Relaxed structures from a DFT study of interstitial K in RuSi (P213)

They can include metastable forms and reference structures, such as a clean host or a free molecule. Learned potentials proposed many of the starting structures, and made any amorphous part.

A periodic cell (KRu36Si36, charge +1), relaxed in r2SCAN with forces of up to 0.20 eV/Å left:
73
Lattice="0 -4.7051 -9.4102 -9.4102 0 4.7051 -4.7051 9.4102 0" pbc="T T T"
Ru -5.244 2.841 -7.577
Si -2.775 -2.735 -7.508
Si -2.996 2.014 -7.213
Si -5.04 -4.355 -6.717
Ru -7.362 -0.422 -6.663
Si -5.097 0.406 -6.662
Si -5.128 5.096 -6.627
Ru -7.567 4.142 -6.533
Ru -2.918 -0.541 -6.384
Ru -11.112 1.73 -5.386
Ru -6.277 -3.031 -5.337
Ru -1.807 -2.927 -5.257
Ru -6.442 1.846 -5.257
K -8.567 -2.151 -5.099
Si -4.208 -2.016 -5.079
Si -8.931 2.786 -5.134
Si -4.279 2.781 -5.045
Si -6.495 -0.367 -4.34
Si -11.265 4.22 -4.315
Si -6.609 4.253 -4.319
Si -1.933 -0.432 -4.213
Ru -8.76 0.576 -4.205
Ru -4.168 5.251 -4.189
Ru -4.153 0.543 -4.113
Ru -13.495 5.007 -4.101
Ru -8.809 5.149 -4.12
Si -11.082 0.418 -3.444
Ru -5.248 -1.887 -2.926
Ru -10.029 2.749 -2.896
Ru -5.286 2.89 -2.901
Ru -5.23 7.572 -2.928
Ru -10.051 -1.711 -2.815
Si -7.432 1.901 -2.761
Si -2.773 1.922 -2.8
Si -7.457 6.59 -2.779
Si -7.431 -2.907 -2.68
Si -5.169 5.109 -1.986
Si -5.106 0.354 -1.922
Ru -3.024 4.152 -1.902
Si -9.833 5.027 -1.928
Ru -7.527 -0.615 -1.799
Ru -2.894 -0.624 -1.824
Ru -7.626 4.079 -1.8
Si -9.581 0.445 -1.68
Ru -12.281 4.141 -1.717
Ru -1.905 1.678 -0.604
Ru -6.454 6.464 -0.579
Ru -11.177 1.774 -0.457
Ru -6.456 1.782 -0.545
Ru -11.175 6.464 -0.534
Si -8.975 7.444 -0.462
Si -8.988 -1.967 -0.436
Si -4.242 2.738 -0.447
Si -4.246 7.425 -0.432
Si -8.962 2.779 -0.333
Si -6.587 -0.438 0.408
Si -6.55 4.276 0.377
Si -6.596 8.918 0.385
Ru -4.109 0.496 0.515
Si -11.326 4.297 0.465
Ru -8.799 5.265 0.462
Ru -8.799 0.547 0.623
Ru -4.005 5.276 0.56
Ru -5.111 2.887 1.733
Si -7.301 1.961 1.845
Ru -9.963 2.983 1.849
Ru -9.902 7.578 1.752
Si -12.156 6.621 1.867
Si -7.411 6.628 1.899
Si -9.524 5.265 2.658
Si -9.814 0.326 2.815
Ru -12.256 8.791 2.897
Si -10.692 3.889 4.162

A periodic cell (KRu36Si36, charge +1, atomic moments summing to 2.1 μB), relaxed in r2SCAN with forces of up to 0.19 eV/Å left:
73
Lattice="0 -4.7051 -9.4102 -9.4102 0 4.7051 -4.7051 9.4102 0" pbc="T T T"
Si -2.804 -2.788 -7.45
Ru -5.264 2.825 -7.544
Si -5.026 -4.366 -6.733
Ru -7.444 -0.42 -6.643
Si -5.136 0.398 -6.637
Ru -7.579 4.119 -6.498
Si -5.145 5.037 -6.547
Ru -2.909 -0.532 -6.428
Ru -6.13 -2.979 -5.382
Ru -11.166 1.807 -5.276
Ru -1.78 -2.928 -5.237
Ru -6.468 1.828 -5.206
K -8.329 -2.38 -5.069
Si -4.27 2.741 -5.069
Si -8.955 2.79 -5.072
Si -4.123 -1.959 -5.007
Si -6.562 -0.351 -4.303
Si -6.591 4.249 -4.275
Si -11.3 4.306 -4.298
Si -1.912 -0.417 -4.237
Ru -8.839 0.552 -4.172
Ru -4.152 0.53 -4.123
Ru -8.775 5.196 -4.095
Ru -4.124 5.237 -4.092
Ru -13.646 5.032 -4.017
Si -11.484 -0.109 -3.873
Ru -5.312 -1.881 -2.905
Ru -10.069 -1.804 -2.893
Ru -9.979 2.88 -2.882
Ru -5.22 2.884 -2.871
Ru -5.238 7.572 -2.911
Si -7.438 1.923 -2.773
Si -2.767 1.91 -2.784
Si -7.439 6.593 -2.764
Si -12.217 1.988 -2.69
Si -7.506 -2.921 -2.566
Si -5.125 0.338 -1.932
Si -9.79 0.411 -1.895
Si -9.802 5.076 -1.91
Si -5.107 5.098 -1.902
Ru -7.631 -0.616 -1.801
Ru -2.915 -0.624 -1.838
Ru -7.568 4.099 -1.779
Ru -12.3 4.123 -1.707
Ru -2.888 4.145 -1.723
Ru -1.851 1.632 -0.59
Ru -6.482 1.743 -0.577
Ru -6.484 6.497 -0.568
Ru -11.188 1.774 -0.51
Si -4.264 2.694 -0.474
Ru -11.196 6.469 -0.491
Si -8.995 7.457 -0.456
Si -8.994 -1.969 -0.397
Si -8.976 2.753 -0.422
Si -4.294 7.501 -0.416
Si -6.643 -0.454 0.4
Si -6.578 4.3 0.403
Si -6.648 8.867 0.413
Ru -4.116 0.485 0.511
Si -11.329 4.275 0.463
Ru -8.817 5.274 0.463
Ru -8.824 0.555 0.58
Ru -4.172 5.322 0.572
Ru -5.141 2.892 1.684
Si -7.306 1.961 1.793
Ru -9.943 2.94 1.803
Ru -9.927 7.588 1.77
Si -7.422 6.61 1.932
Si -12.165 6.645 1.954
Si -9.627 5.359 2.622
Si -9.826 0.32 2.771
Ru -12.269 8.84 2.901
Si -10.236 3.668 4.013

A periodic cell (KRu36Si36, charge -1), relaxed in r2SCAN with forces of up to 0.15 eV/Å left:
73
Lattice="0 -4.7051 -9.4102 -9.4102 0 4.7051 -4.7051 9.4102 0" pbc="T T T"
Ru -5.339 2.958 -7.627
Si -2.759 -2.706 -7.484
Si -5.176 -4.141 -6.799
Si -5.122 0.477 -6.655
Ru -7.6 -0.388 -6.602
Si -5.122 5.151 -6.626
Ru -2.918 -0.529 -6.464
Ru -7.652 4.222 -6.484
Ru -6.612 -2.565 -5.413
Ru -1.749 -2.869 -5.313
Ru -6.475 1.86 -5.261
Ru -11.136 1.785 -5.198
Si -4.308 -1.943 -5.086
Si -8.981 -1.793 -5.122
Si -8.882 2.71 -5.06
Si -4.263 2.771 -5.104
Si -6.473 4.292 -4.354
Si -11.33 -0.408 -4.294
Si -6.557 -0.403 -4.32
Si -1.982 -0.395 -4.267
K -10.74 4.708 -4.296
Ru -8.932 -4.001 -4.114
Ru -8.74 0.521 -4.145
Ru -4.171 0.575 -4.125
Ru -4.145 5.261 -4.148
Si -12.665 3.323 -3.974
Ru -8.51 5.311 -4.049
Ru -5.294 7.614 -2.995
Ru -9.969 -1.706 -2.878
Ru -5.235 2.885 -2.896
Si -7.472 -2.669 -2.796
Ru -5.204 -1.826 -2.826
Si -2.759 1.976 -2.753
Ru -9.766 2.744 -2.751
Si -7.442 1.946 -2.719
Si -7.467 6.753 -2.707
Si -11.9 1.685 -2.616
Si -5.172 5.061 -1.953
Si -5.097 0.407 -1.924
Si -9.719 0.452 -1.867
Ru -7.56 -0.535 -1.765
Ru -2.845 -0.461 -1.777
Ru -12.304 4.092 -1.785
Ru -2.903 4.213 -1.789
Si -9.69 5.106 -1.797
Ru -7.514 4.142 -1.679
Si -4.493 7.241 -0.859
Ru -11.228 6.495 -0.55
Ru -6.586 6.524 -0.558
Ru -6.45 1.781 -0.539
Ru -1.782 1.894 -0.541
Si -8.96 -1.932 -0.442
Ru -11.192 1.785 -0.427
Si -8.953 2.767 -0.374
Si -4.26 2.801 -0.433
Si -9.015 7.518 -0.432
Si -6.654 -0.404 0.446
Si -11.341 4.294 0.429
Si -6.628 9.075 0.421
Ru -4.103 0.597 0.535
Si -6.646 4.355 0.474
Ru -8.894 5.306 0.549
Ru -8.837 0.577 0.586
Ru -4.107 5.359 0.562
Ru -5.225 2.986 1.734
Ru -9.952 2.957 1.819
Ru -9.968 7.655 1.798
Si -7.484 2.054 1.853
Si -12.116 6.625 1.922
Si -7.534 6.721 1.935
Si -9.829 0.452 2.783
Si -9.815 5.167 2.757
Ru -12.38 8.804 2.905

A periodic cell (KRu36Si36, atomic moments summing to 1 μB), relaxed in r2SCAN with forces of up to 0.13 eV/Å left:
73
Lattice="0 -4.7051 -9.4102 -9.4102 0 4.7051 -4.7051 9.4102 0" pbc="T T T"
Ru -5.251 2.836 -7.57
Si -2.762 -2.726 -7.524
Si -3.01 2.024 -7.209
Si -5.039 -4.361 -6.721
Ru -7.361 -0.422 -6.66
Si -5.104 0.41 -6.66
Si -5.121 5.106 -6.642
Ru -7.568 4.139 -6.541
Ru -2.933 -0.537 -6.376
Ru -11.111 1.736 -5.377
Ru -6.278 -3.041 -5.341
Ru -1.806 -2.933 -5.268
Ru -6.447 1.848 -5.251
K -8.573 -2.159 -5.104
Si -4.21 -2.026 -5.084
Si -8.929 2.788 -5.133
Si -4.282 2.785 -5.039
Si -6.499 -0.37 -4.334
Si -11.266 4.205 -4.336
Si -6.607 4.252 -4.328
Si -1.939 -0.427 -4.212
Ru -8.758 0.583 -4.199
Ru -4.167 5.256 -4.186
Ru -4.16 0.545 -4.107
Ru -13.48 4.965 -4.099
Ru -8.805 5.144 -4.124
Si -11.085 0.436 -3.424
Ru -5.253 -1.902 -2.932
Ru -10.033 2.755 -2.892
Ru -5.284 2.898 -2.9
Ru -5.23 7.579 -2.938
Ru -10.045 -1.668 -2.796
Si -7.429 1.905 -2.759
Si -2.776 1.923 -2.805
Si -7.449 6.582 -2.782
Si -7.45 -2.905 -2.681
Si -5.163 5.114 -1.985
Si -5.11 0.341 -1.919
Ru -3.019 4.152 -1.9
Si -9.83 5.032 -1.929
Ru -7.501 -0.601 -1.796
Ru -2.898 -0.639 -1.829
Ru -7.623 4.08 -1.8
Si -9.563 0.453 -1.674
Ru -12.287 4.144 -1.705
Ru -1.913 1.679 -0.622
Ru -6.45 6.462 -0.579
Ru -11.179 1.775 -0.46
Ru -6.455 1.788 -0.545
Si -4.24 2.73 -0.451
Ru -11.176 6.466 -0.537
Si -8.979 7.442 -0.464
Si -8.993 -1.955 -0.447
Si -4.238 7.426 -0.433
Si -8.966 2.783 -0.334
Si -6.584 -0.435 0.414
Si -6.549 4.276 0.379
Si -6.595 8.919 0.378
Ru -4.115 0.489 0.514
Si -11.327 4.302 0.469
Ru -8.803 5.263 0.461
Ru -8.802 0.559 0.624
Ru -4.002 5.275 0.559
Ru -5.106 2.889 1.733
Si -7.293 1.957 1.843
Ru -9.968 2.983 1.845
Ru -9.898 7.567 1.752
Si -12.154 6.618 1.868
Si -7.414 6.621 1.899
Si -9.533 5.251 2.666
Si -9.803 0.318 2.831
Ru -12.245 8.787 2.871
Si -10.704 3.881 4.198

A periodic cell (KRu36Si36, charge +1), relaxed in r2SCAN with forces of up to 0.14 eV/Å left:
73
Lattice="0 -4.7051 -9.4102 -9.4102 0 4.7051 -4.7051 9.4102 0" pbc="T T T"
Si -2.023 -0.449 -8.925
Ru -5.296 2.912 -7.632
Si -2.864 -2.778 -7.458
Si -5.118 5.095 -6.658
Si -5.156 -4.374 -6.613
Si -5.165 0.37 -6.624
Ru -2.958 -0.582 -6.506
Ru -7.651 4.101 -6.488
Ru -7.676 -0.619 -6.364
Ru -1.844 -2.995 -5.291
Ru -6.534 1.748 -5.274
Ru -6.365 -2.972 -5.17
Ru -11.207 1.73 -5.189
Si -4.248 -1.976 -5.087
Si -9.012 2.721 -5.102
Si -4.312 2.712 -5.15
Si -9.272 -1.783 -4.984
Si -1.985 -0.566 -4.357
Si -6.644 4.238 -4.316
Ru -8.83 -4.085 -4.174
Si -6.636 -0.449 -4.221
Si -11.345 4.25 -4.232
Ru -4.147 5.176 -4.223
Ru -8.87 0.53 -4.076
Ru -4.178 0.493 -4.147
Ru -8.831 5.206 -4.122
Ru -5.276 2.872 -2.953
Ru -5.225 7.394 -3.031
Ru -5.295 -1.886 -2.882
Ru -9.982 2.86 -2.892
Ru -9.991 -1.811 -2.794
Si -7.469 1.926 -2.805
Si -7.495 6.641 -2.806
Si -7.484 -2.821 -2.718
Si -12.206 1.901 -2.741
Si -2.911 1.977 -2.7
Si -5.197 0.344 -1.965
Si -9.833 5.093 -1.952
Si -5.155 5.106 -2.021
K -0.841 0.18 -1.913
Si -9.81 0.367 -1.865
Ru -12.319 4.108 -1.812
Ru -7.609 4.131 -1.837
Ru -2.987 4.203 -1.786
Ru -7.583 -0.597 -1.749
Ru -3.119 -0.633 -1.749
Ru -6.469 1.796 -0.651
Si -9.234 2.814 -0.591
Ru -6.502 6.544 -0.594
Si -8.981 -2.026 -0.463
Ru -11.268 1.704 -0.52
Ru -11.179 6.409 -0.528
Ru -2.025 1.944 -0.375
Si -4.303 2.754 -0.371
Si -9.012 7.369 -0.359
Si -4.258 7.44 -0.409
Si -6.402 4.412 0.205
Si -11.397 4.225 0.417
Si -6.608 -0.408 0.465
Ru -8.752 0.66 0.511
Si -6.8 9.014 0.525
Ru -4.295 0.512 0.631
Ru -8.763 5.1 0.576
Ru -4.189 5.264 0.57
Si -7.689 2.755 1.124
Ru -5.369 2.907 1.793
Ru -9.957 7.462 1.826
Ru -10.046 2.93 1.879
Si -12.189 6.543 1.942
Si -7.502 6.616 1.942
Si -9.863 5.128 2.796
Si -8.144 1.526 2.92
Ru -12.187 8.735 2.944

A periodic cell (KRu36Si36, charge +1), relaxed in r2SCAN with forces of up to 0.16 eV/Å left:
73
Lattice="0 -4.7051 -9.4102 -9.4102 0 4.7051 -4.7051 9.4102 0" pbc="T T T"
Si -1.372 -3.997 -7.936
Ru -5.325 2.902 -7.71
Si -3.037 -2.609 -7.245
Si -5.14 0.46 -6.688
Si -5.14 -4.315 -6.607
Ru -7.59 -0.539 -6.509
Ru -2.947 -0.449 -6.488
Ru -7.617 4.219 -6.457
K -4.688 5.105 -6.042
Ru -6.44 -2.858 -5.277
Ru -11.147 1.769 -5.26
Ru -6.452 1.837 -5.279
Ru -1.943 -2.768 -5.092
Si -8.986 -1.901 -5.132
Si -4.142 2.641 -5.092
Si -8.947 2.73 -5.104
Si -4.268 -1.892 -5.027
Si -11.328 -0.399 -4.264
Si -6.603 -0.406 -4.31
Si -11.23 4.285 -4.287
Ru -8.727 -4.11 -4.235
Si -1.959 -0.423 -4.222
Ru -8.8 0.506 -4.162
Si -6.693 4.323 -4.183
Ru -4.168 0.524 -4.13
Ru -8.897 5.237 -4.09
Ru -4.102 5.304 -3.799
Ru -10.041 -1.799 -2.907
Ru -5.287 -1.813 -2.87
Ru -9.859 2.794 -2.903
Ru -5.241 2.869 -2.899
Si -7.415 -2.792 -2.788
Si -12.086 1.847 -2.805
Si -7.457 1.901 -2.764
Si -2.759 1.904 -2.77
Si -7.486 6.653 -2.782
Ru -5.268 7.694 -2.77
Si -9.801 0.411 -1.936
Si -5.175 0.402 -1.932
Ru -12.032 3.998 -1.925
Si -9.815 5.07 -1.899
Ru -7.644 -0.6 -1.766
Ru -2.989 -0.565 -1.826
Ru -7.603 4.109 -1.773
Si -5.12 5.017 -1.778
Ru -2.862 4.079 -1.718
Ru -1.785 1.722 -0.58
Ru -6.576 6.417 -0.571
Ru -11.149 1.74 -0.508
Ru -6.503 1.771 -0.545
Ru -11.249 6.476 -0.52
Si -9.093 7.396 -0.477
Si -4.302 7.476 -0.453
Si -8.977 2.743 -0.393
Si -4.295 2.748 -0.416
Si -9.023 -1.82 -0.218
Si -6.993 8.555 0.28
Si -6.621 -0.427 0.433
Si -11.38 4.248 0.425
Si -6.687 4.262 0.432
Ru -4.142 5.282 0.525
Ru -8.815 0.552 0.601
Ru -4.154 0.587 0.593
Ru -8.882 5.234 0.564
Ru -9.956 2.891 1.813
Ru -5.282 2.937 1.786
Ru -9.91 7.601 1.792
Si -7.462 1.942 1.958
Si -7.516 6.627 1.976
Si -12.105 6.697 1.998
Si -9.743 0.449 2.803
Si -9.82 5.086 2.774
Ru -12.215 8.864 2.932

A periodic cell (KRu36Si36, charge -1), relaxed in r2SCAN:
73
Lattice="0 -4.7051 -9.4102 -9.4102 0 4.7051 -4.7051 9.4102 0" pbc="T T T"
Ru -4.921 -1.777 -7.639
Ru -5.256 2.866 -7.587
Si -2.722 -2.806 -7.541
Si -5.009 -4.219 -6.657
Si -5.13 0.382 -6.634
Si -5.109 5.067 -6.595
Ru -2.823 -0.507 -6.514
Ru -7.751 -0.397 -6.473
Ru -7.578 4.109 -6.535
Si -9.842 -1.076 -5.378
Ru -1.755 -2.94 -5.319
Ru -11.191 1.895 -5.266
Si -4.19 -1.99 -5.164
Ru -6.47 1.782 -5.237
Si -4.25 2.733 -5.152
Ru -6.377 -2.978 -5.13
Si -8.984 2.843 -5.109
Si -1.893 -0.443 -4.355
Si -6.708 -0.484 -4.315
Si -11.331 4.257 -4.28
Si -6.558 4.265 -4.322
Ru -4.119 0.519 -4.195
Ru -8.739 5.21 -4.151
Si -11.442 -0.153 -4.051
Ru -8.879 0.681 -4.108
Ru -4.066 5.255 -4.134
Ru -13.563 5.159 -4.034
Ru -9.98 -1.802 -3.051
Ru -5.252 7.512 -2.967
Ru -5.187 -1.845 -2.94
Si -7.38 1.983 -2.86
Ru -5.134 2.925 -2.946
Ru -9.958 2.96 -2.889
Si -7.431 -2.803 -2.83
Si -2.781 1.927 -2.833
Si -12.193 2.013 -2.782
Si -7.435 6.595 -2.783
Ru -7.595 -0.626 -1.955
Si -5.05 0.324 -2.027
Si -9.828 0.378 -1.951
Ru -2.851 -0.594 -1.881
Si -9.731 5.134 -1.94
Si -5.042 5.116 -1.918
Ru -7.488 4.132 -1.782
Ru -12.305 4.161 -1.771
Ru -2.752 4.169 -1.724
Ru -6.362 1.71 -0.792
Ru -1.743 1.674 -0.647
Ru -11.251 1.811 -0.615
Ru -11.199 6.51 -0.608
Ru -6.468 6.534 -0.579
Si -8.98 -1.972 -0.504
Si -9.031 2.737 -0.545
Si -4.192 2.708 -0.466
Si -8.983 7.503 -0.469
Si -4.297 7.532 -0.42
Si -6.64 -0.501 0.215
Ru -8.981 0.42 0.301
Si -11.299 4.308 0.374
Ru -8.842 5.3 0.439
Si -6.604 8.921 0.381
Ru -4.083 0.466 0.468
Si -6.523 4.411 0.467
Ru -4.166 5.35 0.539
K -7.208 1.935 1.507
Ru -9.99 2.846 1.712
Ru -9.992 7.675 1.755
Si -7.458 6.601 1.945
Si -12.202 6.725 1.921
Si -9.947 0.319 2.474
Si -9.882 5.386 2.51
Ru -12.396 8.909 2.911
Si -8.561 1.855 3.642

A periodic cell (KRu36Si36, atomic moments summing to 1 μB), relaxed in r2SCAN with forces of up to 0.11 eV/Å left:
73
Lattice="0 -4.7051 -9.4102 -9.4102 0 4.7051 -4.7051 9.4102 0" pbc="T T T"
Si -2.023 -0.45 -8.926
Ru -5.287 2.912 -7.629
Si -2.862 -2.777 -7.459
Si -5.114 5.098 -6.662
Si -5.156 -4.38 -6.605
Si -5.166 0.368 -6.619
Ru -2.958 -0.584 -6.502
Ru -7.648 4.095 -6.489
Ru -7.68 -0.62 -6.366
Ru -1.842 -2.998 -5.298
Ru -6.534 1.748 -5.272
Ru -6.369 -2.969 -5.171
Ru -11.21 1.724 -5.189
Si -4.306 2.706 -5.154
Si -4.248 -1.977 -5.086
Si -9.016 2.714 -5.106
Si -9.265 -1.789 -4.986
Si -1.969 -0.561 -4.355
Si -6.644 4.235 -4.32
Ru -8.827 -4.078 -4.173
Si -6.637 -0.454 -4.223
Si -11.346 4.253 -4.231
Ru -4.145 5.172 -4.231
Ru -8.863 0.528 -4.068
Ru -4.179 0.481 -4.145
Ru -8.83 5.209 -4.126
Ru -5.271 2.873 -2.962
Ru -5.218 7.379 -3.033
Ru -5.296 -1.89 -2.883
Ru -9.985 2.864 -2.896
Ru -9.986 -1.804 -2.792
Si -7.462 1.929 -2.808
Si -7.48 6.634 -2.801
Si -7.486 -2.819 -2.715
Si -12.209 1.904 -2.744
Si -2.915 1.978 -2.706
Si -5.201 0.338 -1.963
Si -9.827 5.095 -1.952
Si -5.166 5.116 -2.031
K -0.847 0.178 -1.897
Si -9.798 0.375 -1.849
Ru -12.316 4.113 -1.815
Ru -7.604 4.135 -1.842
Ru -2.996 4.204 -1.788
Ru -7.577 -0.598 -1.744
Ru -3.121 -0.636 -1.749
Ru -6.457 1.805 -0.656
Si -9.246 2.821 -0.595
Ru -6.512 6.549 -0.572
Si -8.982 -2.024 -0.463
Ru -11.287 1.712 -0.524
Ru -11.175 6.409 -0.528
Ru -2.029 1.949 -0.368
Si -4.3 2.757 -0.367
Si -4.26 7.429 -0.42
Si -9.01 7.369 -0.35
Si -6.398 4.406 0.193
Si -11.395 4.228 0.415
Si -6.616 -0.4 0.472
Ru -8.753 0.678 0.497
Si -6.808 9.011 0.534
Ru -4.3 0.512 0.635
Ru -8.765 5.096 0.578
Ru -4.191 5.259 0.577
Si -7.697 2.763 1.113
Ru -5.374 2.91 1.795
Ru -9.96 7.459 1.829
Ru -10.057 2.931 1.878
Si -12.194 6.544 1.943
Si -7.492 6.612 1.937
Si -9.864 5.123 2.803
Si -8.142 1.52 2.902
Ru -12.186 8.734 2.95

A periodic cell (KRu36Si36, charge +1), relaxed in r2SCAN with forces of up to 0.17 eV/Å left:
73
Lattice="0 -4.7051 -9.4102 -9.4102 0 4.7051 -4.7051 9.4102 0" pbc="T T T"
Ru -5.233 2.888 -7.59
Ru -5.249 -1.711 -7.467
Si -2.673 -2.711 -7.405
Si -5.015 0.451 -6.598
Si -5.096 5.083 -6.631
Si -5.104 -4.398 -6.472
Ru -7.675 -0.564 -6.52
Ru -2.782 -0.544 -6.473
Ru -7.547 4.076 -6.414
Ru -6.558 -2.99 -5.268
Ru -1.715 -2.938 -5.254
Ru -6.469 1.718 -5.27
Si -9.074 -2.02 -5.18
Si -4.282 -1.934 -5.154
Ru -11.19 1.773 -5.244
Si -8.982 2.749 -5.113
Si -4.258 2.802 -5.126
Si -6.986 -0.854 -4.408
Si -11.304 -0.426 -4.264
Si -1.793 -0.422 -4.285
Si -11.372 4.264 -4.265
Si -6.6 4.304 -4.257
Ru -3.993 0.593 -4.231
Ru -4.071 5.21 -4.155
Ru -8.827 5.282 -4.174
Ru -8.863 -4.18 -4.136
Ru -8.846 0.587 -4.105
Si -6.041 0.699 -3.219
Ru -5.305 -1.801 -3.002
Ru -9.887 -1.813 -2.909
Ru -9.966 2.939 -2.913
Ru -5.309 2.905 -2.899
Ru -5.133 7.5 -2.898
Si -2.691 1.914 -2.78
Si -7.361 6.552 -2.802
Si -7.496 -2.787 -2.723
Si -12.146 1.941 -2.74
Si -7.713 2.095 -2.545
Si -9.822 5.165 -1.977
Ru -2.603 -0.707 -1.927
Si -9.824 0.389 -1.895
Si -5.074 5.116 -1.93
Ru -2.917 4.103 -1.757
Ru -12.277 4.166 -1.798
Ru -7.629 4.256 -1.779
Ru -7.595 -0.488 -1.746
K -4.66 0.391 -1.32
Ru -11.122 1.848 -0.564
Ru -11.133 6.541 -0.569
Ru -1.82 1.769 -0.514
Ru -6.423 6.447 -0.503
Si -8.926 -1.978 -0.395
Ru -6.625 1.934 -0.384
Si -8.82 7.34 -0.379
Si -4.252 7.449 -0.385
Si -8.95 2.811 -0.319
Si -4.296 2.883 -0.207
Si -11.285 4.297 0.399
Si -6.662 8.95 0.43
Si -6.674 -0.383 0.529
Si -6.642 4.28 0.487
Ru -8.876 0.531 0.62
Ru -8.85 5.225 0.581
Ru -4.091 5.259 0.607
Ru -4.083 0.602 0.921
Ru -9.972 2.889 1.841
Ru -9.926 7.571 1.811
Si -7.465 1.951 1.929
Si -12.141 6.607 1.946
Si -7.444 6.604 1.948
Si -9.795 0.364 2.812
Si -9.861 5.105 2.78
Ru -12.288 8.815 2.939

A periodic cell (KRu80Si80, charge +1), relaxed in r2SCAN:
161
Lattice="4.7051 9.4102 9.4102 9.4102 -4.7051 9.4102 4.7051 9.4102 -9.4102" pbc="T T T"
Ru 6.498 8.869 -6.517
Si 5.139 7.514 -5.131
Si 7.455 9.005 -4.302
Si 7.462 13.689 -4.291
Ru 5.283 5.288 -4.166
Ru 5.25 9.974 -4.152
Ru 4.131 7.616 -2.918
Ru 8.817 7.631 -2.918
Ru 8.831 12.318 -2.908
Si 6.622 6.673 -2.766
Si 6.622 11.356 -2.778
Si 8.886 5.123 -1.953
Si 8.941 9.853 -1.962
Si 9.003 14.521 -1.952
Si 4.29 5.123 -1.926
Ru 6.481 4.163 -1.789
Ru 6.468 8.868 -1.792
Ru 11.122 8.949 -1.792
Ru 7.579 6.531 -0.561
Ru 7.59 11.215 -0.568
Ru 3.091 1.795 -0.466
Si 5.213 2.78 -0.355
Ru 12.087 6.696 -0.392
Si 5.109 7.469 -0.415
Si 9.778 7.506 -0.385
Si 9.811 12.184 -0.443
Si 7.475 4.305 0.429
Si 7.444 9.013 0.413
Si 7.465 13.723 0.38
Ru 0.606 0.679 0.532
Si 2.784 4.297 0.5
Si 12.016 4.338 0.498
Si 12.092 9.01 0.467
Ru 9.984 14.699 0.529
Ru 5.266 5.259 0.581
Ru 9.837 5.264 0.625
Ru 5.245 9.978 0.567
Ru 9.937 10.003 0.568
Ru 8.857 12.372 1.74
Ru 8.853 17.1 1.728
Ru 4.187 2.901 1.844
Ru 8.836 2.869 1.81
Ru 4.145 7.616 1.787
Ru 8.802 7.636 1.797
Ru 13.53 7.664 1.904
Si 6.66 11.365 1.878
Si 11.327 11.373 1.938
Si 11.354 16.073 1.917
Si 6.656 1.908 1.981
Si 1.96 1.951 1.955
Si 6.628 6.647 1.95
Si 11.276 6.67 1.959
Si 13.704 5.169 2.743
Si 9.002 9.812 2.743
Si 9.014 14.59 2.685
Si 4.298 0.404 2.787
Si 4.321 5.099 2.783
Si 8.956 5.082 2.808
Si 13.708 9.851 2.811
Ru 6.53 4.116 2.925
Ru 11.179 4.158 2.907
Ru 6.501 8.868 2.928
Ru 11.169 8.858 2.948
Ru 11.195 13.59 2.899
Ru 7.683 11.241 4.037
Ru 12.349 1.873 4.076
Ru 7.611 6.493 4.148
Ru 12.294 11.204 4.135
Ru 12.314 15.924 4.132
Ru 2.903 1.788 4.153
Ru 7.664 1.75 4.178
Ru 12.29 6.486 4.158
Si 5.15 7.422 4.241
Si 9.856 2.728 4.298
Si 5.118 2.765 4.294
Si 9.807 7.454 4.288
Si 14.507 7.475 4.287
Si 9.864 12.186 4.275
Si 14.504 12.169 4.28
Si 7.748 13.85 4.88
Si 7.413 -0.418 5.15
Si 7.499 4.262 5.121
Si 12.169 4.294 5.116
Si 12.156 9.005 5.134
Si 7.509 9.055 5.138
Si 12.178 13.715 5.096
Ru 5.287 5.186 5.229
Ru 5.37 10.128 5.215
Ru 10.087 0.463 5.273
Ru 5.243 0.579 5.252
Ru 9.962 5.238 5.271
Ru 9.95 9.991 5.274
Ru 14.665 9.976 5.258
Ru 14.648 14.658 5.268
Si 6.445 12.212 5.81
Ru 4.196 7.412 6.389
Ru 8.874 2.867 6.51
Ru 8.871 7.592 6.484
Ru 13.541 7.62 6.486
Ru 13.488 12.307 6.463
Ru 8.793 12.368 6.47
Ru 8.792 -1.716 6.575
Si 6.657 6.59 6.622
Si 11.335 6.641 6.637
Si 16.049 11.345 6.626
Si 6.509 -2.684 6.704
Si 6.639 1.926 6.652
Si 11.351 1.935 6.662
Si 11.31 11.359 6.652
Si 8.979 0.477 7.496
Si 9.004 5.092 7.467
Si 13.681 5.121 7.46
Si 9.007 9.82 7.468
Si 13.684 9.827 7.455
Ru 6.501 4.128 7.602
Ru 11.201 4.131 7.629
Ru 6.647 8.776 7.646
Ru 11.197 8.852 7.618
Ru 15.885 8.854 7.604
Si 6.005 10.982 7.62
Ru 15.687 13.497 7.643
Ru 11.173 -0.589 7.744
Ru 7.658 6.458 8.842
Ru 12.313 6.493 8.839
Ru 12.312 11.198 8.845
Ru 17.019 11.207 8.834
Ru 7.603 1.806 8.883
Ru 12.315 1.779 8.864
Si 5.157 7.448 8.944
Si 9.817 2.774 9.014
Si 9.833 7.467 8.995
Si 14.515 7.47 8.971
Si 14.476 12.149 9.034
Si 9.553 -1.741 9.12
Si 7.468 4.282 9.818
Si 12.177 4.293 9.829
Si 12.179 8.985 9.812
Si 7.511 8.996 9.866
Ru 9.941 0.581 10.008
Ru 9.98 5.258 9.976
Ru 10.018 9.949 10.016
Ru 14.652 9.955 9.953
Ru 8.833 2.924 11.208
Ru 8.86 7.605 11.207
Ru 13.536 7.599 11.187
Si 11.353 1.935 11.345
Si 16.054 11.383 11.278
Si 11.331 6.626 11.358
Si 13.696 9.836 12.142
Si 8.985 5.126 12.175
Si 13.703 5.095 12.196
Ru 11.211 -0.569 12.333
Ru 11.183 4.127 12.312
Ru 11.204 8.827 12.346
Ru 15.914 8.872 12.26
Ru 12.328 1.754 13.515
Si 14.296 7.565 13.506
Ru 12.28 6.442 13.579
Si 9.81 7.466 13.709
Si 12.138 4.17 14.473
K 13.288 4.938 16.91
